Computed values

LiAsF6 in R-3, No. 148 | r²SCAN+rVV10 | bulk modulus K: 29 GPa
Sr5Ge3 in I4/mcm | r2SCAN | hyperbolic bandwidth: 0.00 eV | chroma: 6 | L* value: 74 | a* (+ red, − green): -4 | b*: -4 | integrated solar absorptance A_sol of an optically flat surface: 59 %
Zr-Co-Cu compound Zr3Co8Cu in R3m, No. 160, wavelength: 633, thickness: 10 | r2SCAN | b*: 0.0 | chroma: 1 | integrated solar absorptance A_sol of an optically flat surface: 38 % | luminous transmittance in daylight (10 nm film): 18 % | hyperbolic bandwidth: 0.00 eV | absolute reflectance anisotropy between polarizations at 633 nm: 1 points
Pd6HgTe2 in I-4m2 | r²SCAN+rVV10 | calculated density: 10.34 g/cc | energy above the convex hull of competing phases: 72 meV/atom | atomisation energy per atom: 3.82 eV per atom | density of states at the Fermi level: 0.57 per eV per atom
In3GaO6 (indium gallium oxide) in Ia-3, No. 206 | HSE06 | computed VBM–CBM gap: 2.79 eV
La2Ru3Ge5 (lanthanum ruthenium germanide) in Ibam, No. 72 | r2SCAN | magnetization M: 0.00 μ_B/atom
Ag2FeSnTe4 (silver iron tin telluride) in I-42m, No. 121 | r2SCAN | enthalpy of formation: -0.13 eV per atom
HfBeSi (hafnium beryllium silicide) in P63/mmc, No. 194 | r2SCAN | magnetization M: 0.00 μ_B/atom
Mn5Cr4O12 (manganese chromium oxide) in P-1, No. 2 | r²SCAN+U | atomic volume: 10.9 Å³/atom
La3TbO6 (lanthanum terbium oxide) in R-3, No. 148, (21-34) slab | r2SCAN (remark: 4f levels left out) | ionization potential (IP): 4.27 eV
Gd3MgO (gadolinium magnesium oxide) in Pm-3m, No. 221, (221) slab | r2SCAN | E_surf: 1.00 J m-2
MgMnB2O5 in P-1, No. 2 | HSE06 (remark: with a line 86% as strong at 1173 cm⁻¹) | HSE06 frequency of the strongest IR mode: 1413 1/cm
GaAlO3 (gallium aluminum oxide) in R-3, No. 148, temperature: 300, grain: 20 | r2SCAN | κL along c at 300 K (r2SCAN-BTE): 17.47 W m⁻¹ K⁻¹
CsLaS2 (cesium lanthanum sulfide) in R-3m, No. 166 | r2SCAN | magnetization M: 0.00 μ_B/atom
K2MgSnTe4 in I-42m | Boltzmann equation in r²SCAN+rVV10 | wave-like tunneling fraction of the lattice thermal conductivity at 300 K from the Boltzmann transport equation with r2SCAN: 4.72 % | ratio of maximum to minimum directional lattice thermal conductivity at 300 K from the Boltzmann transport equation with the r2SCAN functional: 2.22 | lattice contribution to the thermal conductivity along the least conducting axis at 300 K, calculated by solving the BTE with the r²SCAN functional: 0.90 W m⁻¹ K⁻¹ | mean relative phonon linewidth at 300 K (BTE, r2SCAN): 2.30 % | average κL at 300 K (BTE, r2SCAN): 1.27 W m⁻¹ K⁻¹
Y6IrO12 in R-3 | Boltzmann equation in r²SCAN | wave-like tunneling fraction of the lattice thermal conductivity at 300 K from the Boltzmann transport equation with r2SCAN: 8.11 % | mode-averaged phonon linewidth normalized by frequency at 300 K with the r2SCAN meta-GGA: 2.0 %
Pb4Zr3TiO12 (lead zirconium titanium oxide) in Pm, No. 6 | r2SCAN | magnetization M: 0.00 μ_B/atom
Nb-Co compound Nb2Co in I4/mcm, No. 140 | r2SCAN | magnetization M: 0.00 μ_B/atom
ScAsTe in Pnma, No. 62, temperature: 300 | HSE06 | largest principal value of the lattice thermal conductivity tensor at 300 K (HSE06, phonon BTE): 6.47 W m⁻¹ K⁻¹ | mean lattice contribution to the thermal conductivity at 300 K with all elements monoisotopic (Boltzmann equation, HSE06): 5.19 W m⁻¹ K⁻¹ | four-phonon scattering fraction for heat-carrying phonons at 300 K (BTE, HSE06): 3.7 % | Λ50 at 300 K (phonon BTE, HSE06): 29.9 nm | HSE06 lattice thermal conductivity in the a direction at 300 K from the phonon BTE: 4.84 W m⁻¹ K⁻¹ | lattice thermal conductivity along the b axis at 300 K from the Boltzmann transport equation with HSE06: 6.47 W m⁻¹ K⁻¹
Ti3SnO8 (titanium tin oxide) in P2, No. 3 | a calculation of effective masses (r²SCAN on HSE06's structure, without spin-orbit coupling) | splitting between the top two valence bands at the VBM: 0.09 eV
Cd5Te4Se in I-4, No. 82 | G0W0 with spin-orbit coupling | computed VBM–CBM gap: 1.48 eV [experiment: Cd5Te4Se (alloy, F-43m): band gap 1.43 eV (photoluminescence)]
CsNaHfTe3 (cesium sodium hafnium telluride) in C2/c, No. 15 | Boltzmann equation in r²SCAN | wave-like tunneling fraction of the lattice thermal conductivity at 300 K from the Boltzmann transport equation with r2SCAN: 22.00 % | ratio of maximum to minimum directional lattice thermal conductivity at 300 K from the Boltzmann transport equation with the r2SCAN functional: 2.34 | lattice contribution to the thermal conductivity along the least conducting axis at 300 K, calculated by solving the BTE with the r²SCAN functional: 0.28 W m⁻¹ K⁻¹ | mean relative phonon linewidth at 300 K (BTE, r2SCAN): 5.00 % | average κL at 300 K (BTE, r2SCAN): 0.42 W m⁻¹ K⁻¹ | r²SCAN κl,avg at T = 300 K and grain size d = 20 nm: 0.33 W m⁻¹ K⁻¹
MgNi5B2 in Immm, (103) surface, no spin | r2SCAN | E_surf: 1.93 J m-2
Mg3SeS2 in Cc, No. 9 | HSE06 | computed smallest direct band-gap energy Eg,dir: 4.12 eV